DFT results

WC gives CoPtRh3Al3 [No. 99] a calculated bandgap energy of 0.00 eV. r²SCAN predicts that Mg5Pd3 [Cmmm] has an E_form of -0.54 eV/atom. PBEsol+SOC gives MnSiN2 [No. 166] (remark: not the ground state) a magnetization M of 0.00 μB/atom. GGA-PBEsol predicts that AuIn [No. 62] (uniaxially strained by +3.6% along [100]) (remark: doubtful) has an E_strain of 3.392 meV/atom. rVV10 predicts that C4H4N8O2 [No. 14] (uniaxially strained by +2.4% along [001]) (remark: doubtful) has a directional harmonic mean hole mass ⟨1/mh*⟩⁻¹ of 3.295 mₑ. SevenNet-l3i5 (machine-learned potential) predicts that ScTi2MnO6 [No. 146] has a V/N of 11.1 Å³ per atom. HSE06 gives La3SeO3 [No. 148] a calculated bandgap energy of 0.73 eV. r2SCAN+D3(BJ) predicts that C10H8Br2Cl2As2Pt [No. 2] has an E_form of -0.05 eV/atom. PBEsol+D3(BJ) predicts that C4H4P8 [P21/c] has a density of states N(E) averaged over approximately EF ± 0.4 eV of 0.183 states/eV per atom. GGA-PBEsol gives CoNi3Cu4 [No. 139] (P = 15 GPa) a magnetization M of 0.31 μB/atom. SevenNet-l3i5 (machine-learned potential) gives MnZn2 [No. 31] a bulk elastic modulus of 93 GPa. r²SCAN predicts that CaNi3Si2 [P6/mmm] has an E_form of -0.59 eV/atom. SevenNet-l3i5 (machine-learned potential) gives InGa2Al2P5 [No. 20] a V/N of 21.9 Å³ per atom. GGA-PBEsol gives KErS2 [P63/mmc] a V/N of 24.8 Å³ per atom. Experimentally, KErS2 (R-3m) has a volume of 25.17 Å³/atom (296 K, diffraction). r²SCAN gives CsRbCu2SSe [No. 38] a V/N of 33.7 Å³ per atom. GGA-PBEsol predicts that a sheet of FeCl2 (on the lattice of CuCl2) has a magnetization M of 1.33 μB/atom. GGA-PBEsol predicts that CoPd [No. 51] has a lattice constant a of 4.223 Å, a b-axis lattice constant of 2.637 Å, a cell length c of 4.553 Å, a density of 10.83 g/cm³, a mean distance to the closest neighbouring atom of 2.561 Å and a minimum first-shell coordination distance d_min of Co of 2.557 Å. OFR2 predicts that Mg2Al [P21/m] has a density of states N(E) averaged over approximately EF ± 0.2 eV of 0.437 states/eV per atom and a total energy with respect to the C2/c structure of 11.09 meV/atom. HSE06+D3 gives Xe [No. 194] (P = 4 GPa) a volume change of -40.50 %. mBEEF predicts that Ti3InN [Pm-3m] (+2.4% biaxial strain in the (111) plane, other dimensions held) has a calculated bandgap energy of 0.00 eV. r²SCAN predicts that Na2Li2TiS2O2 [No. 12] (P = 12 GPa) has a calculated bandgap energy of 0.26 eV. r²SCAN predicts that Ba2Pd3O5 [Cmmm] (at 10 GPa) has a density of states N(E) averaged over approximately EF ± 0.2 eV of 0.493 states/eV per atom. PBEsol+D3(BJ) gives CaS2C2O6F6 [R-3] a calculated Eg^dir of 6.997 eV. optPBE-vdW predicts that ScTi2NbO7 [No. 63] (in the unit cell of Lu2ScNbO7) has a density of states N(E) averaged over approximately EF ± 0.4 eV of 0.559 states/eV per atom, a spin polarization ratio near the Fermi energy of 61.30 % and a maximum site-projected spin moment of 0.739 μ_B.